DFT results

As measured, unstrained InSb (zincblende, F-43m) has a highest zone-centre phonon of 179.6 cm⁻¹ (300 K, polarized micro-Raman). At the MACE-MPA-0 (machine-learned potential) level, indium antimonide [#87] (fixed InBi cell) (remark: without LO-TO splitting) shows a highest phonon wavenumber at q = 0 (without LO–TO splitting) of 100 cm-1.
At the rev-vdW-DF2+SOC level, CrRh₂Sn [#139] (under uniaxial strain of +1% in the [110] direction) shows an average DOS within approximately ±0.4 eV of the Fermi level of 0.644 states/eV per atom, a maximum site-projected spin moment of 2.831 Bohr magnetons and a largest single-atom μ_orb (magnitude) of 0.022 Bohr magnetons.